First-principles data

| formula | space group | system | method | remark | formation energy [eV atom⁻¹] | experiment |
|---|---|---|---|---|---|---|
| VPd2 | Immm | - | r²SCAN | - | -0.28 | - |
| Ta4FeCo | I422 | - | r²SCAN | - | -0.07 | - |
| TaMoCoRh | Pmmm | - | r²SCAN | - | -0.12 | - |
| 3R-MoSe2 | - | - | HSE06+D3(BJ) | doubtful: it includes the strain energy of another functional's geometry | -0.74 | MoSe2 (P63/mmc): formation enthalpy = -234.2 kJ/mol, or -0.8091 eV/atom (powder, 298.15 K, fluorine-combustion calorimetry) |
| LaNbVSi2C | P4/mmm | 1 + 1 superlattice | WC | doubtful: it includes the strain energy of another functional's geometry | -0.62 | - |
| ordered CaHf0.5Ti0.5Sb2 | P21/m | 2 + 2 superlattice | PET-OMat-S (machine-learned potential) | - | -0.67 | - |
| VCrPt2 | P4/mmm | 1 + 1 superlattice | optB86b-vdW | - | -0.34 | - |
| EuFCl | P4/nmm | - | r²SCAN | - | -3.51 | - |
| Hf2CSe | R3m | - | r²SCAN | - | -1.32 | - |
| Zr4Co4NiPd | Pmmm | 1 + 1 superlattice | r²SCAN | - | -0.26 | - |
| BaPt2Ag2Au | Cccm | - | SOGGA11 | doubtful: it includes the strain energy of another functional's geometry | -0.28 | - |
| K2AlRhSeS3 | Cm | 1 + 1 superlattice | r²SCAN | - | -1.14 | - |
| ordered TiTa0.5Nb0.5 | P21/m | 2 + 2 superlattice | MACE-MPA-0 (machine-learned potential) | doubtful: it relaxed to a cell whose proportions differ from the given one's by over 8% | 0.05 | - |
| OsRuN4 | Pmn21 | 2 + 2 superlattice | PBEsol+SOC | doubtful: it includes the strain energy of another functional's geometry | 0.23 | - |
| ordered LiAuSe0.5S0.5 | Amm2 | 1 + 1 superlattice | PBEsol | - | -0.59 | - |
| Pd2AlCu | Pmmm | 3 + 3 superlattice | PBEsol | - | -0.58 | - |
| YGaCO | P63mc | - | r²SCAN | - | -1.57 | - |
| LaYIr2Zn | Pmmm | 1 + 1 superlattice | SevenNet-0 (machine-learned potential) | - | -0.71 | - |
| RuRhCo | Pmm2 | - | r²SCAN | doubtful: it includes the strain energy of another functional's geometry | 0.11 | - |
| ordered NbMo2.5W2.5 | P2/m | 1 + 1 superlattice | r²SCAN | - | -0.05 | - |
| ordered Nb3Te0.5S0.5 | F4132 | 2 + 2 superlattice | r²SCAN | - | -0.21 | - |
| AuZn3 | I4/mmm | - | PBEsol | - | -0.15 | AuZn3 (Pm-3n): formation enthalpy = -93.8 kJ/mol (298 K) |
| CuAgCd10 | P4/mmm | 1 + 1 superlattice | PBEsol | - | 0.02 | - |
| MgCo2In | P4/mmm | - | r²SCAN | - | 0.20 | - |